Relaxed structures from a DFT study of Bi on Ga's site in GaSb (F-43m)

They can include metastable forms and reference structures, such as a clean host or a free molecule. Learned potentials proposed many of the starting structures, and made any amorphous part.

A periodic cell (BiGa63Sb64), relaxed in r2SCAN+rVV10 with forces of up to 0.12 eV/Å left:
128
Lattice="-12.2093 0 12.2093 0 12.2093 12.2093 -12.2093 12.2093 0" pbc="T T T"
Ga -3.078 3.093 0.028
Ga -6.081 6.101 0.018
Bi -12.175 12.176 0.036
Ga -3.106 0.025 3.116
Ga -6.106 3.065 3.062
Ga -0.008 3.119 3.116
Ga -9.153 6.114 3.056
Ga -12.2 9.111 3.112
Sb -4.572 4.585 4.584
Sb -7.627 7.636 4.582
Sb -10.678 10.691 4.581
Sb -13.73 13.744 4.59
Ga -9.147 3.065 6.103
Ga -12.19 6.102 6.127
Ga -6.1 6.111 6.109
Ga -15.249 9.156 6.116
Ga -9.149 9.166 6.106
Ga -18.299 12.218 6.117
Ga -12.203 12.213 6.113
Ga -6.083 12.206 6.126
Ga -15.256 15.273 6.115
Ga -9.145 15.259 6.114
Ga -12.2 18.321 6.121
Sb -7.624 4.585 7.636
Sb -10.668 7.642 7.639
Sb -4.573 7.634 7.635
Sb -13.727 10.687 7.639
Sb -7.625 10.684 7.635
Sb -16.774 13.743 7.643
Sb -10.677 13.737 7.637
Sb -13.728 16.793 7.64
Ga -9.091 0.026 9.101
Ga -12.18 3.095 9.13
Ga -0.007 9.114 9.11
Ga -3.079 12.201 9.131
Ga -15.249 6.107 9.167
Ga -9.14 6.121 9.163
Ga -18.301 9.157 9.168
Ga -12.198 9.165 9.166
Ga -6.102 9.16 9.159
Ga -15.248 12.216 9.169
Ga -9.148 12.212 9.162
Ga -18.302 15.273 9.162
Ga -12.203 15.266 9.164
Ga -15.255 18.32 9.163
Ga -9.143 18.313 9.169
Sb -10.668 4.598 10.687
Sb -13.728 7.639 10.689
Sb -7.614 7.637 10.693
Sb -16.778 10.688 10.69
Sb -10.672 10.689 10.691
Sb -4.579 10.686 10.685
Sb -19.826 13.745 10.688
Sb -13.722 13.74 10.695
Sb -7.625 13.741 10.687
Sb -16.777 16.794 10.69
Sb -10.677 16.79 10.69
Sb -13.728 19.844 10.69
Ga -9.092 3.121 12.199
Ga -12.203 6.115 12.215
Ga -21.305 9.111 12.219
Ga -3.101 9.113 12.202
Ga -15.251 9.166 12.22
Ga -9.146 9.161 12.215
Ga -18.305 12.213 12.215
Ga -12.196 12.215 12.222
Ga -6.104 12.213 12.212
Ga -15.254 15.266 12.215
Ga -9.149 15.268 12.216
Ga -18.298 18.321 12.219
Ga -12.205 18.315 12.214
Sb -13.73 4.597 13.749
Sb -16.777 7.642 13.748
Sb -10.676 7.636 13.741
Sb -19.835 10.691 13.741
Sb -13.726 10.69 13.745
Sb -7.624 10.688 13.742
Sb -16.78 13.737 13.741
Sb -10.672 13.744 13.746
Sb -4.584 13.743 13.743
Sb -19.799 16.816 13.748
Sb -13.729 16.79 13.741
Sb -7.627 16.796 13.742
Sb -10.681 19.846 13.736
Sb -16.795 19.822 13.752
Sb -22.683 13.956 13.941
Sb -13.943 22.699 13.949
Ga -15.255 6.121 15.278
Ga -18.311 9.164 15.269
Ga -12.203 9.161 15.271
Ga -21.308 12.212 15.32
Ga -15.256 12.213 15.27
Ga -9.145 12.218 15.273
Ga -18.303 15.259 15.273
Ga -12.202 15.268 15.269
Ga -21.361 18.317 15.267
Ga -15.249 18.313 15.276
Ga -18.308 21.373 15.27
Sb -13.724 7.637 16.802
Sb -16.782 10.685 16.792
Sb -10.676 10.689 16.793
Sb -19.797 13.736 16.828
Sb -13.73 13.741 16.792
Sb -7.618 13.741 16.799
Sb -22.879 16.816 16.827
Sb -16.78 16.787 16.796
Sb -10.676 16.796 16.79
Sb -19.834 19.842 16.793
Sb -13.725 19.81 16.827
Sb -16.801 22.892 16.823
Ga -15.259 9.16 18.317
Ga -12.206 12.214 18.315
Ga -15.251 15.267 18.323
Ga -18.308 18.314 18.32
Ga -21.358 21.373 18.319
Sb -13.733 10.687 19.84
Sb -16.787 13.742 19.839
Sb -10.675 13.743 19.834
Sb -19.831 16.787 19.847
Sb -13.724 16.802 19.837
Sb -22.874 19.823 19.832
Sb -16.778 19.838 19.848
Sb -19.802 22.892 19.824
Ga -18.304 15.266 21.375
Sb -22.675 22.7 22.683
Sb -13.873 13.893 22.751
Sb -16.788 16.801 22.901
Sb -19.798 19.811 22.901

A periodic cell (BiGa63Sb64, charge +1, atomic moments summing to 0.5 μB), relaxed in r2SCAN+rVV10:
128
Lattice="-12.2093 0 12.2093 0 12.2093 12.2093 -12.2093 12.2093 0" pbc="T T T"
Ga -3.105 3.108 0.032
Ga -6.105 6.107 0.008
Ga -9.106 9.108 0.03
Ga -3.104 0.036 3.106
Ga -6.112 3.06 3.058
Ga -0.032 3.111 3.109
Ga -9.152 6.1 3.058
Ga -3.06 6.113 3.059
Ga -12.179 9.109 3.104
Ga -6.099 9.151 3.059
Ga -9.102 12.181 3.109
Sb -4.578 4.579 4.579
Sb -7.63 7.63 4.579
Sb -10.681 10.684 4.593
Sb -13.735 13.74 4.596
Ga -6.104 0.01 6.104
Ga -9.15 3.061 6.096
Ga -3.059 3.061 6.113
Ga -12.201 6.108 6.104
Ga -6.105 6.104 6.104
Ga -0.008 6.108 6.107
Ga -15.258 9.159 6.113
Ga -9.15 9.15 6.111
Ga -3.061 9.15 6.098
Ga -12.208 12.211 6.117
Ga -6.104 12.201 6.106
Ga -9.157 15.259 6.113
Sb -7.63 4.579 7.631
Sb -10.684 7.633 7.632
Sb -4.579 7.629 7.629
Sb -13.734 10.683 7.635
Sb -7.631 10.684 7.632
Sb -16.785 13.734 7.634
Sb -10.682 13.736 7.636
Sb -13.732 16.788 7.634
Ga -9.103 0.035 9.102
Ga -12.177 3.108 9.103
Ga -0.032 9.109 9.105
Ga -6.111 9.15 9.15
Ga -3.105 12.178 9.104
Ga -6.097 3.06 9.152
Ga -15.258 6.112 9.159
Ga -9.15 6.112 9.15
Ga -3.058 6.1 9.152
Ga -18.305 9.159 9.16
Ga -12.207 9.159 9.159
Ga -15.259 12.21 9.16
Ga -9.158 12.207 9.159
Ga -12.211 15.26 9.16
Ga -6.111 15.259 9.159
Ga -9.158 18.306 9.159
Sb -10.68 4.594 10.681
Sb -13.734 7.634 10.684
Sb -7.632 7.633 10.684
Sb -16.784 10.684 10.684
Sb -10.683 10.684 10.684
Sb -4.593 10.683 10.68
Sb -19.825 13.738 10.683
Sb -13.734 13.734 10.685
Sb -7.634 13.735 10.683
Sb -16.785 16.787 10.686
Sb -10.682 16.784 10.683
Sb -13.735 19.829 10.683
Bi -12.205 0.014 12.209
Ga -9.101 3.111 12.179
Ga -12.209 6.116 12.209
Ga -6.101 6.109 12.202
Ga -3.102 9.11 12.179
Ga -15.26 9.159 12.211
Ga -9.159 9.159 12.207
Ga -18.303 12.21 12.21
Ga -12.209 12.208 12.209
Ga -6.115 12.211 12.209
Ga -15.259 15.26 12.208
Ga -9.159 15.26 12.211
Ga -12.209 18.304 12.21
Sb -13.737 4.596 13.737
Sb -16.787 7.633 13.734
Sb -10.682 7.634 13.735
Sb -19.828 10.684 13.737
Sb -13.734 10.684 13.735
Sb -7.634 10.684 13.734
Sb -16.784 13.736 13.736
Sb -10.684 13.734 13.733
Sb -4.592 13.739 13.736
Sb -19.816 16.81 13.745
Sb -13.735 16.784 13.735
Sb -7.633 16.788 13.733
Sb -16.802 19.823 13.745
Sb -10.683 19.829 13.735
Sb -22.712 13.918 13.916
Sb -13.905 22.727 13.906
Ga -9.158 6.113 15.26
Ga -12.211 9.159 15.259
Ga -6.111 9.16 15.259
Ga -15.26 12.207 15.26
Ga -9.159 12.211 15.259
Ga -18.306 15.26 15.261
Ga -12.207 15.26 15.259
Ga -15.259 18.306 15.261
Sb -13.734 7.633 16.786
Sb -16.787 10.685 16.786
Sb -10.683 10.683 16.783
Sb -19.817 13.745 16.809
Sb -13.736 13.736 16.783
Sb -7.633 13.734 16.785
Sb -22.882 16.81 16.811
Sb -16.788 16.787 16.79
Sb -10.685 16.788 16.785
Sb -19.838 19.84 16.788
Sb -13.743 19.822 16.805
Sb -16.805 22.884 16.807
Ga -9.159 9.16 18.307
Ga -12.21 12.211 18.301
Ga -15.259 15.259 18.308
Ga -18.313 18.314 18.314
Sb -13.737 10.684 19.823
Sb -16.806 13.744 19.821
Sb -10.682 13.739 19.823
Sb -19.838 16.787 19.839
Sb -13.743 16.808 19.818
Sb -22.881 19.823 19.824
Sb -16.787 19.838 19.84
Sb -19.819 22.885 19.821
Sb -13.911 13.913 22.716
Sb -22.719 22.724 22.718
Sb -16.808 16.808 22.883
Sb -19.821 19.822 22.883

A periodic cell (BiGa63Sb64), relaxed in r2SCAN+rVV10:
128
Lattice="-12.2093 0 12.2093 0 12.2093 12.2093 -12.2093 12.2093 0" pbc="T T T"
Ga -3.092 3.091 0.023
Ga -9.108 9.108 0.001
Ga -6.105 9.152 3.05
Ga -3.119 0.023 3.124
Ga -6.109 3.052 3.058
Ga -0.02 3.091 3.092
Ga -3.057 6.109 3.058
Ga -12.209 9.107 3.103
Ga -9.13 12.202 3.081
Sb -4.579 4.578 4.581
Sb -7.631 7.629 4.578
Sb -10.686 10.683 4.58
Sb -13.735 13.736 4.591
Ga -9.151 3.052 6.1
Ga -6.103 6.105 6.106
Ga -15.259 9.152 6.106
Ga -9.16 9.151 6.104
Ga -3.049 9.153 6.104
Ga -12.209 12.204 6.112
Ga -6.111 12.191 6.099
Ga -15.266 15.262 6.113
Ga -9.157 15.257 6.107
Ga -12.211 18.292 6.099
Sb -7.629 4.579 7.63
Sb -10.685 7.628 7.629
Sb -4.574 7.63 7.635
Sb -13.737 10.68 7.635
Sb -7.634 10.677 7.633
Sb -16.79 13.732 7.628
Sb -10.683 13.735 7.633
Sb -13.739 16.785 7.634
Ga -9.088 0.023 9.09
Ga -12.187 3.09 9.12
Ga 0 9.104 9.101
Ga -3.08 12.195 9.129
Ga -15.26 6.104 9.159
Ga -9.152 6.108 9.152
Ga -18.313 9.153 9.159
Ga -12.207 9.153 9.156
Ga -6.105 9.152 9.16
Ga -15.262 12.211 9.156
Ga -9.157 12.206 9.158
Ga -6.106 15.25 9.155
Ga -18.303 15.264 9.152
Ga -12.211 15.258 9.159
Ga -15.253 18.319 9.165
Ga -9.158 18.307 9.157
Sb -10.679 4.588 10.682
Sb -13.736 7.632 10.682
Sb -7.629 7.627 10.685
Sb -16.783 10.681 10.681
Sb -10.682 10.681 10.683
Sb -4.582 10.679 10.686
Sb -19.825 13.737 10.682
Sb -13.734 13.732 10.684
Sb -7.632 13.734 10.686
Sb -16.782 16.785 10.681
Sb -10.683 16.783 10.684
Sb -13.728 19.848 10.693
Ga -9.113 3.093 12.189
Ga -12.209 6.108 12.209
Ga -3.114 9.099 12.212
Ga -15.262 9.153 12.211
Ga -9.155 9.153 12.207
Ga -18.308 12.203 12.209
Ga -12.209 12.203 12.209
Ga -6.109 12.204 12.212
Ga -15.258 15.257 12.208
Ga -9.157 15.258 12.214
Ga -18.321 18.291 12.206
Ga -12.207 18.308 12.211
Ga -6.1 18.298 12.209
Bi -12.209 24.327 12.217
Sb -13.737 4.588 13.739
Sb -16.789 7.629 13.733
Sb -10.682 7.632 13.736
Sb -19.84 10.683 13.733
Sb -13.735 10.681 13.737
Sb -7.634 10.681 13.738
Sb -16.786 13.735 13.734
Sb -10.684 13.732 13.734
Sb -4.585 13.735 13.738
Sb -19.83 16.799 13.741
Sb -13.734 16.783 13.736
Sb -7.632 16.786 13.739
Sb -16.822 19.799 13.739
Sb -10.685 19.843 13.734
Sb -22.751 13.908 13.873
Sb -13.98 22.699 13.967
Ga -9.158 6.107 15.262
Ga -6.106 9.149 15.257
Ga -12.211 9.152 15.263
Ga -15.261 12.206 15.261
Ga -9.154 12.212 15.264
Ga -18.311 15.257 15.262
Ga -12.205 15.258 15.261
Ga -15.261 18.306 15.262
Ga -9.158 18.314 15.26
Sb -13.733 7.627 16.79
Sb -16.786 10.678 16.784
Sb -10.68 10.681 16.783
Sb -19.825 13.734 16.802
Sb -13.733 13.733 16.787
Sb -7.626 13.733 16.792
Sb -22.889 16.797 16.797
Sb -16.787 16.786 16.791
Sb -10.68 16.786 16.787
Sb -19.839 19.841 16.789
Sb -13.736 19.808 16.817
Sb -16.81 22.881 16.808
Ga -9.162 9.149 18.312
Ga -12.205 12.204 18.309
Ga -15.265 15.249 18.314
Ga -18.313 18.313 18.315
Ga -12.209 18.296 18.32
Ga -18.313 24.403 18.315
Sb -13.731 10.681 19.836
Sb -16.808 13.723 19.822
Sb -10.68 13.736 19.833
Sb -19.838 16.786 19.842
Sb -13.742 16.792 19.832
Sb -22.893 19.805 19.81
Sb -16.787 19.84 19.842
Sb -19.821 22.882 19.818
Sb -22.664 22.705 22.655
Sb -13.875 13.899 22.755
Sb -16.797 16.794 22.886
Sb -19.812 19.809 22.891

A periodic cell (BiGa26Sb27), relaxed in r2SCAN+rVV10:
54
Lattice="9.157 0 -9.157 0 9.157 -9.157 9.157 9.157 0" pbc="T T T"
Ga 15.188 15.22 -18.215
Sb 10.418 10.425 -17.049
Sb 13.627 13.631 -16.813
Sb 16.591 16.651 -16.464
Ga 12.082 9.171 -15.39
Ga 9.164 12.072 -15.378
Ga 12.2 15.223 -15.27
Ga 9.197 6.064 -15.178
Ga 6.055 9.23 -15.118
Sb 13.627 10.685 -13.844
Sb 10.658 13.641 -13.834
Sb 10.704 7.642 -13.709
Sb 7.651 10.735 -13.674
Sb 16.773 13.713 -13.742
Sb 13.737 16.754 -13.733
Ga 3.196 9.229 -12.255
Ga 15.194 9.256 -12.277
Ga 9.257 15.231 -12.27
Ga 6.122 6.095 -12.196
Ga 12.265 6.15 -12.173
Ga 9.164 9.154 -12.191
Ga 12.194 12.206 -12.234
Ga 6.172 12.31 -12.144
Sb 11.01 16.656 -10.864
Sb 16.624 10.975 -10.842
Sb 10.724 4.617 -10.663
Sb 7.638 7.627 -10.676
Sb 4.642 10.736 -10.662
Sb 10.69 10.694 -10.671
Sb 13.733 13.715 -10.7
Sb 13.788 7.687 -10.643
Sb 7.697 13.837 -10.614
Ga 2.928 12.065 -9.155
Ga 6.064 3.145 -9.083
Ga 3.143 6.06 -9.114
Ga 9.169 6.115 -9.144
Ga 6.123 9.153 -9.15
Ga 12.22 9.18 -9.133
Ga 9.179 12.219 -9.135
Sb 7.651 4.615 -7.588
Sb 4.608 7.642 -7.607
Sb 10.697 7.643 -7.617
Sb 7.644 10.692 -7.624
Sb 13.745 10.7 -7.595
Sb 10.704 13.754 -7.611
Ga 3.078 3.082 -6.075
Ga 9.182 9.18 -6.094
Ga 6.081 12.203 -6.121
Ga 6.142 6.149 -6.046
Sb 10.718 10.697 -4.565
Sb 4.609 4.611 -4.547
Sb 7.671 7.688 -4.525
Ga 0.071 3.142 -3.089
Bi 8.512 8.499 -0.638

A periodic cell (BiGa26Sb27, charge +2), relaxed in HSE06 with forces of up to 0.16 eV/Å left:
54
Lattice="9.157 0 -9.157 0 9.157 -9.157 9.157 9.157 0" pbc="T T T"
Sb 13.773 13.781 -16.756
Sb 16.717 16.699 -16.698
Sb 10.887 10.846 -16.571
Sb 10.693 7.627 -13.688
Sb 7.648 10.68 -13.711
Sb 13.752 10.732 -13.721
Sb 10.714 13.78 -13.702
Sb 16.782 13.777 -13.745
Sb 13.747 16.811 -13.727
Ga 6.116 6.137 -12.199
Ga 9.168 9.162 -12.18
Ga 6.096 12.189 -12.205
Ga 12.205 12.218 -12.182
Sb 16.611 10.824 -10.866
Sb 10.766 16.694 -10.768
Sb 10.674 4.582 -10.656
Sb 7.639 7.644 -10.67
Sb 13.706 7.62 -10.681
Sb 4.589 10.679 -10.658
Sb 10.691 10.691 -10.672
Sb 7.63 13.707 -10.681
Sb 13.725 13.776 -10.693
Ga 12.203 9.158 -9.154
Ga 9.165 12.203 -9.15
Bi 9.18 0.127 -9.139
Ga 6.057 3.105 -9.124
Ga 3.076 6.087 -9.093
Ga 9.162 6.125 -9.147
Ga 6.126 9.162 -9.144
Sb 7.649 4.582 -7.639
Sb 4.615 7.626 -7.622
Sb 10.691 7.639 -7.627
Sb 7.64 10.691 -7.626
Sb 13.734 10.677 -7.639
Sb 10.693 13.714 -7.623
Ga 6.093 0.044 -6.074
Ga 0.074 6.087 -6.076
Ga 6.1 6.059 -6.101
Ga 12.22 6.138 -6.095
Ga 9.161 9.157 -6.118
Ga 6.136 12.219 -6.109
Ga 12.219 12.188 -6.099
Ga 9.126 3.115 -6.028
Ga 3.125 9.07 -6.027
Sb 4.578 4.553 -4.573
Sb 7.629 7.619 -4.618
Sb 10.676 10.676 -4.588
Ga 3.082 0.043 -3.07
Ga 0.043 3.104 -3.102
Ga 9.09 6.084 -3.066
Ga 6.057 9.061 -3.105
Ga 3.057 6.059 -3.045
Ga 6.098 6.088 -0.057
Ga 3.122 3.116 -0.013

A periodic cell (BiGa26Sb27, charge +1, net moment 1 μB), relaxed in HSE06 with forces of up to 0.14 eV/Å left:
54
Lattice="9.157 0 -9.157 0 9.157 -9.157 9.157 9.157 0" pbc="T T T"
Bi 9.18 9.195 -18.295
Sb 13.754 13.756 -16.769
Sb 10.847 10.861 -16.62
Sb 16.65 16.678 -16.627
Sb 10.686 7.633 -13.714
Sb 7.639 10.685 -13.715
Sb 13.745 10.693 -13.725
Sb 10.699 13.754 -13.717
Sb 16.79 13.751 -13.732
Sb 13.747 16.787 -13.724
Ga 6.121 6.116 -12.194
Ga 9.166 9.162 -12.191
Ga 6.11 12.212 -12.2
Ga 12.215 12.211 -12.195
Sb 16.646 10.852 -10.825
Sb 10.843 16.675 -10.825
Sb 10.686 4.595 -10.671
Sb 7.639 7.642 -10.673
Sb 13.729 7.631 -10.674
Sb 4.594 10.686 -10.673
Sb 10.69 10.692 -10.675
Sb 7.638 13.738 -10.674
Sb 13.738 13.753 -10.682
Ga 12.207 9.159 -9.152
Ga 9.162 12.208 -9.151
Ga 6.067 3.099 -9.117
Ga 3.085 6.082 -9.123
Ga 9.164 6.121 -9.149
Ga 6.12 9.163 -9.147
Sb 7.639 4.596 -7.628
Sb 4.597 7.633 -7.629
Sb 10.69 7.639 -7.623
Sb 7.637 10.692 -7.624
Sb 13.731 10.683 -7.627
Sb 10.685 13.737 -7.63
Ga 6.069 0.034 -6.051
Ga 3.054 3.051 -6.102
Ga 0.036 6.082 -6.071
Ga 6.103 6.094 -6.095
Ga 12.215 6.119 -6.098
Ga 3.092 9.113 -6.063
Ga 9.16 9.158 -6.108
Ga 6.118 12.211 -6.098
Ga 9.128 3.104 -6.047
Sb 4.581 4.571 -4.574
Sb 7.638 7.63 -4.587
Sb 10.687 10.681 -4.584
Ga 3.105 0.032 -3.089
Ga 0.043 3.097 -3.089
Ga 9.134 6.087 -3.067
Ga 6.084 9.112 -3.074
Ga 3.062 6.094 -3.05
Ga 3.109 3.105 -0.023
Ga 6.091 6.088 -0.019

A periodic cell (BiGa26Sb27), relaxed in HSE06 with forces of up to 0.16 eV/Å left:
54
Lattice="9.157 0 -9.157 0 9.157 -9.157 9.157 9.157 0" pbc="T T T"
Bi 9.538 9.457 -17.934
Sb 13.778 13.757 -16.833
Sb 16.744 16.779 -16.738
Sb 11.328 11.383 -16.15
Ga 12.175 15.192 -15.291
Ga 18.288 15.239 -15.255
Sb 13.704 16.728 -13.764
Sb 10.651 7.625 -13.746
Sb 13.795 10.625 -13.674
Sb 7.566 10.654 -13.741
Sb 16.774 13.705 -13.747
Sb 10.631 13.75 -13.694
Ga 9.128 9.153 -12.219
Ga 12.197 12.177 -12.239
Ga 15.25 15.231 -12.219
Sb 10.675 4.602 -10.716
Sb 7.611 7.613 -10.701
Sb 13.735 7.621 -10.676
Sb 4.576 10.655 -10.749
Sb 10.665 10.673 -10.696
Sb 16.806 10.699 -10.663
Sb 7.617 13.736 -10.692
Sb 13.722 13.702 -10.698
Sb 10.731 16.773 -10.728
Ga 9.144 6.101 -9.169
Ga 12.191 9.144 -9.168
Ga 6.094 9.155 -9.184
Ga 9.142 12.2 -9.17
Ga 15.25 12.203 -9.157
Ga 12.214 15.236 -9.184
Sb 4.569 7.621 -7.664
Sb 10.661 13.743 -7.652
Sb 7.595 4.6 -7.641
Sb 10.674 7.615 -7.638
Sb 7.616 10.674 -7.646
Sb 13.715 10.676 -7.644
Ga 9.044 3.087 -6.055
Ga 6.082 6.119 -6.111
Ga 3.084 9.099 -6.075
Ga 9.144 9.144 -6.121
Ga 15.197 9.125 -6.1
Ga 6.075 12.18 -6.113
Ga 12.186 12.208 -6.126
Sb 4.555 4.584 -4.601
Sb 7.636 7.619 -4.579
Sb 10.668 10.675 -4.596
Ga 6.083 3.059 -3.076
Ga 3.046 6.122 -3.074
Ga 12.211 9.125 -3.114
Ga 9.157 12.205 -3.06
Ga 9.136 6.116 -3.02
Ga 6.155 9.11 -3.003
Ga 3.111 3.093 -0.114
Ga 6.138 6.122 -0.016

A periodic cell (BiGa26Sb27, charge -1, net moment 1 μB), relaxed in HSE06 with forces of up to 0.19 eV/Å left:
54
Lattice="9.157 0 -9.157 0 9.157 -9.157 9.157 9.157 0" pbc="T T T"
Bi 9.869 9.237 -17.627
Sb 13.806 13.794 -16.84
Sb 16.749 16.795 -16.707
Sb 11.357 11.528 -16.118
Ga 15.201 12.168 -15.262
Ga 12.182 15.205 -15.284
Ga 18.239 15.217 -15.219
Sb 13.706 10.568 -13.764
Sb 13.716 16.743 -13.755
Sb 10.622 7.615 -13.734
Sb 7.572 10.68 -13.745
Sb 16.766 13.646 -13.713
Sb 10.626 13.791 -13.662
Ga 12.205 12.166 -12.269
Ga 12.191 6.135 -12.222
Ga 9.121 9.164 -12.213
Ga 15.306 9.217 -12.163
Ga 15.251 15.209 -12.218
Ga 18.254 12.122 -12.148
Sb 10.65 4.595 -10.741
Sb 7.608 7.615 -10.704
Sb 13.74 7.658 -10.702
Sb 4.574 10.68 -10.741
Sb 10.662 10.693 -10.696
Sb 13.76 13.641 -10.706
Sb 7.618 13.766 -10.69
Sb 10.776 16.782 -10.724
Sb 16.938 10.517 -10.53
Ga 9.144 6.096 -9.168
Ga 15.306 6.178 -9.177
Ga 6.101 9.163 -9.188
Ga 12.193 9.153 -9.169
Ga 15.321 12.119 -9.213
Ga 9.148 12.228 -9.164
Ga 12.259 15.209 -9.227
Sb 7.571 4.596 -7.663
Sb 4.583 7.612 -7.688
Sb 13.715 10.7 -7.651
Sb 10.659 13.792 -7.654
Sb 10.672 7.621 -7.638
Sb 7.617 10.693 -7.647
Ga 2.918 9.057 -6.24
Ga 9.043 3.146 -6.053
Ga 6.092 6.133 -6.118
Ga 15.19 9.145 -6.101
Ga 9.143 9.152 -6.116
Ga 12.172 12.232 -6.138
Sb 4.547 4.606 -4.606
Sb 7.612 7.656 -4.569
Sb 10.661 10.699 -4.593
Ga 6.082 3.083 -3.076
Ga 12.215 9.146 -3.123
Ga 9.132 6.173 -3.003
Ga 3.11 3.148 -0.116

A periodic cell (BiGa26Sb27, charge -2), relaxed in HSE06:
54
Lattice="9.157 0 -9.157 0 9.157 -9.157 9.157 9.157 0" pbc="T T T"
Ga 15.197 15.278 -18.23
Sb 10.657 10.562 -16.886
Sb 13.666 13.697 -16.778
Sb 16.707 16.763 -16.659
Ga 12.237 9.229 -15.218
Ga 15.228 12.228 -15.218
Ga 12.155 15.234 -15.231
Ga 18.215 15.24 -15.148
Sb 10.582 13.629 -13.829
Sb 13.743 16.831 -13.821
Sb 10.665 7.667 -13.736
Sb 7.606 10.707 -13.731
Sb 13.732 10.727 -13.646
Sb 16.704 13.732 -13.621
Ga 12.2 6.163 -12.183
Ga 9.145 9.186 -12.191
Ga 12.209 12.313 -12.169
Ga 15.129 15.273 -12.156
Ga 15.331 9.295 -12.077
Ga 18.187 12.181 -12.106
Sb 11.505 16.176 -11.568
Sb 10.649 4.608 -10.698
Sb 7.601 7.64 -10.691
Sb 4.596 10.745 -10.714
Sb 10.671 10.729 -10.666
Sb 13.738 7.682 -10.649
Sb 7.646 13.839 -10.627
Sb 13.654 13.812 -10.515
Sb 16.98 10.565 -10.435
Ga 15.259 12.163 -9.32
Bi 9.786 17.331 -9.262
Ga 12.153 3.035 -9.185
Ga 6.091 9.183 -9.167
Ga 9.12 6.109 -9.139
Ga 12.185 9.189 -9.12
Ga 9.151 12.249 -9.122
Ga 2.829 6.344 -9.003
Sb 7.568 4.549 -7.671
Sb 10.654 7.642 -7.614
Sb 4.599 7.681 -7.582
Sb 7.598 10.722 -7.624
Sb 13.723 10.761 -7.647
Sb 10.623 13.782 -7.548
Ga 9.114 2.953 -6.229
Ga 6.071 0.063 -6.136
Ga 3.045 3.102 -6.101
Ga 6.142 6.124 -6.097
Ga 9.141 9.191 -6.096
Sb 4.575 4.637 -4.565
Sb 10.599 10.819 -4.603
Sb 7.591 7.717 -4.542
Ga 3.082 0.191 -3.219
Ga 9.142 6.151 -3.11
Ga 6.147 3.148 -3.037

A periodic cell (BiGa26Sb27, charge +2), relaxed in DD-RSH-CAM with forces of up to 0.16 eV/Å left:
54
Lattice="9.157 0 -9.157 0 9.157 -9.157 9.157 9.157 0" pbc="T T T"
Sb 13.776 13.784 -16.754
Sb 16.722 16.702 -16.704
Sb 10.891 10.847 -16.566
Sb 10.692 7.627 -13.684
Sb 7.648 10.678 -13.711
Sb 13.752 10.733 -13.721
Sb 10.715 13.782 -13.7
Sb 16.781 13.779 -13.746
Sb 13.747 16.811 -13.727
Ga 6.116 6.137 -12.199
Ga 9.167 9.163 -12.179
Ga 6.095 12.187 -12.205
Ga 12.204 12.217 -12.181
Sb 16.608 10.823 -10.87
Sb 10.76 16.697 -10.764
Sb 10.671 4.58 -10.653
Sb 7.639 7.644 -10.67
Sb 13.703 7.62 -10.681
Sb 4.587 10.677 -10.656
Sb 10.691 10.691 -10.672
Sb 7.629 13.704 -10.682
Sb 13.723 13.778 -10.694
Ga 12.203 9.159 -9.153
Ga 9.165 12.203 -9.15
Bi 9.181 0.138 -9.138
Ga 6.057 3.105 -9.124
Ga 3.073 6.089 -9.091
Ga 9.162 6.127 -9.147
Ga 6.127 9.163 -9.145
Sb 7.651 4.581 -7.641
Sb 4.618 7.626 -7.624
Sb 10.691 7.639 -7.627
Sb 7.64 10.691 -7.627
Sb 13.735 10.676 -7.641
Sb 10.694 13.711 -7.623
Ga 6.095 0.044 -6.077
Ga 0.077 6.089 -6.078
Ga 6.1 6.056 -6.102
Ga 12.22 6.139 -6.095
Ga 9.162 9.157 -6.119
Ga 6.137 12.218 -6.109
Ga 12.22 12.186 -6.098
Ga 9.125 3.115 -6.027
Ga 3.127 9.065 -6.025
Sb 4.577 4.551 -4.573
Sb 7.63 7.618 -4.622
Sb 10.675 10.675 -4.587
Ga 3.08 0.042 -3.068
Ga 0.043 3.104 -3.102
Ga 9.086 6.085 -3.065
Ga 6.055 9.055 -3.107
Ga 3.056 6.056 -3.043
Ga 6.101 6.09 -0.06
Ga 3.123 3.117 -0.013

A periodic cell (BiGa26Sb27, charge +1, net moment 1 μB), relaxed in DD-RSH-CAM with forces of up to 0.15 eV/Å left:
54
Lattice="9.157 0 -9.157 0 9.157 -9.157 9.157 9.157 0" pbc="T T T"
Sb 13.755 13.757 -16.769
Sb 10.849 10.862 -16.618
Sb 16.654 16.682 -16.631
Sb 10.685 7.633 -13.711
Sb 7.639 10.684 -13.714
Sb 13.745 10.692 -13.725
Sb 10.699 13.755 -13.716
Sb 16.791 13.751 -13.733
Sb 13.747 16.786 -13.724
Ga 6.122 6.116 -12.194
Ga 9.166 9.162 -12.189
Ga 6.11 12.211 -12.2
Ga 12.216 12.211 -12.195
Sb 16.645 10.852 -10.826
Sb 10.839 16.679 -10.821
Sb 10.685 4.596 -10.67
Sb 7.639 7.643 -10.673
Sb 13.726 7.63 -10.673
Sb 4.594 10.685 -10.673
Sb 10.691 10.693 -10.675
Sb 7.638 13.736 -10.674
Sb 13.738 13.753 -10.682
Ga 12.206 9.159 -9.152
Ga 9.162 12.207 -9.151
Bi 9.181 0.043 -9.137
Ga 6.068 3.098 -9.114
Ga 3.083 6.084 -9.121
Ga 9.164 6.122 -9.148
Ga 6.121 9.163 -9.147
Sb 7.64 4.597 -7.629
Sb 4.599 7.633 -7.63
Sb 10.691 7.639 -7.623
Sb 7.637 10.693 -7.624
Sb 13.731 10.682 -7.628
Sb 10.685 13.736 -7.63
Ga 6.069 0.035 -6.052
Ga 3.054 3.05 -6.103
Ga 0.039 6.084 -6.073
Ga 6.102 6.093 -6.095
Ga 12.215 6.119 -6.098
Ga 3.091 9.108 -6.064
Ga 9.16 9.159 -6.109
Ga 6.118 12.211 -6.097
Ga 9.125 3.104 -6.047
Sb 4.581 4.569 -4.574
Sb 7.638 7.63 -4.589
Sb 10.686 10.679 -4.585
Ga 3.104 0.034 -3.089
Ga 0.046 3.096 -3.088
Ga 3.063 6.093 -3.05
Ga 9.131 6.088 -3.066
Ga 6.084 9.107 -3.073
Ga 3.108 3.105 -0.025
Ga 6.093 6.09 -0.021
